Si2CO6 in C2, No. 5
functional: DFT-LDA
E_f: -2.39 eV atom⁻¹

InI3, ultrathin sheet
functional: GGA-PBE
valence band maximum below the vacuum level: 6.43 eV

ZrSSe in P3m1
functional: PBE+D3(BJ)
m_h* (harmonic average over directions): 0.319 mₑ
arithmetic mean of the Voigt and Reuss shear moduli: 27.46 GPa
E_VRH: 66.66 GPa
stiffness matrix element C11: 125.0 GPa
stiffness matrix element C12: 25.30 GPa

MoRe in Cmm2, No. 35, pressurized to 6 GPa
functional: GGA-PBE
density of electronic states g(E) within roughly 0.2 eV on either side of the Fermi level: 0.904 states/eV per atom

InTe, ultrathin sheet
functional: DFT-LDA
computed minimum vertical band gap: 1.259 eV

CuCo2AlO4 in C2/m, No. 12
functional: PET-OMAD-S (machine-learned potential)
cell volume per atom: 9.8 Å³ per atom

MoWS3Se in Pm
functional: r²SCAN+D3(BJ)
cell volume per atom: 18.6 Å³ per atom

Cs2PNO6 in Pm, No. 6, +2% isotropic strain within the (100) plane
functional: GLLB-SC
remark: doubtful
CBM effective mass: 4.97 mₑ

VCoSi in F-43m, No. 216, uniaxial strain ε = +1% along [001]
functional: GGA-PBE
cell volume per atom: 13.3 Å³ per atom
lab value: unstrained VCoSi (Pnma): volume 12.23 Å³/atom (293 K, diffraction)

Ba2SrTi3O9 in P3m1, No. 156, uniaxial strain ε = +1% along [1-100]
functional: rigid-ion Morse (force field)
remark: doubtful
total energy per atom referenced to zero strain: 0.911 meV/atom
uniaxial stress (+ tensile, − compressive): 2.313 GPa

Ce2TiO6 in P-3m1, No. 164
functional: BLYP+U
m_h* (harmonic average over directions): 1.265 mₑ

AgCrSe2 in R3m, No. 160, ferromagnetic (0001) sheets with alternating magnetization
functional: GGA-PBEsol
largest single-site spin moment (m_max): 2.915 μB
energy relative to the FM-initialized state: -1.53 meV per Cr atom
lab value: AgCrSe2 (R3m): ordered moment 2.7 μB (for Cr, neutron diffraction)

GaB3N2As2 in Cm, on the lattice of GaB3N2P2
functional: PBE+D3(BJ)
mean nearest-neighbour (NN) spacing: 1.653 Å
average As-site bond length (first coordination sphere): 2.119 Å

PdAuSn8 in C222, No. 21, biaxially strained by +1.5% in the (001) plane, cell otherwise fixed
functional: WC
remark: doubtful
density of electronic states g(E) within roughly 0.2 eV on either side of the Fermi level: 0.436 states/eV per atom

NbSi3C2Ge2 in P3m1, No. 156
functional: r²SCAN
computed E_gap: 0.00 eV

wurtzite GaP, uniaxial strain ε = -1.6% along [0001]
functional: GGA-PBEsol
lowest zone-centre optic mode frequency (negative when imaginary): 70.23 cm^-1

NaAg4Cl5 in C2/m, No. 12, fixed NaAg4Br5 cell
functional: GFN1-xTB (tight binding)
remark: doubtful
m_h* (harmonic average over directions): 2.215 mₑ

YScN2 in P4/mmm
functional: GGA-PBE
cell volume per atom: 13.2 Å³ per atom

Ge3Si in P3m1, No. 156, +0.75% isotropic strain within the (0001) plane
functional: rSCAN
computed minimum vertical band gap: 0.356 eV

MoPF in P-6m2
functional: rev-vdW-DF2
volumetric mass density: 5.428 g/cm3
mean nearest-neighbour (NN) spacing: 2.384 Å
unit-cell parameter a: 2.844 Å
length of lattice vector c: 12.74 Å
mean distance between the phosphorus site and the 12 closest atoms: 2.889 Å

CrF2 in P2_1/c, No. 14, +1.2% isotropic strain within the (100) plane
functional: PBE+D3(BJ)
lowest zone-centre optic mode frequency (negative when imaginary): 54.35 cm^-1

PtAgCu2 in P4/mmm, No. 123
functional: EAM (force field)
remark: doubtful: it relaxed to a cell whose proportions differ from the given one's by over 8%
cell volume per atom: 13.7 Å³ per atom

Cd2MgN2 in I4/mmm, No. 139
functional: GGA-PBE
remark: doubtful: it includes the strain energy of another functional's geometry
E_f: 0.25 eV atom⁻¹

IrRhAl2 in P4/mmm, -1% biaxial strain in the (001) plane
functional: PET-OMat-S (machine-learned potential)
remark: without LO-TO splitting
top zone-centre optical mode: 415 cm^-1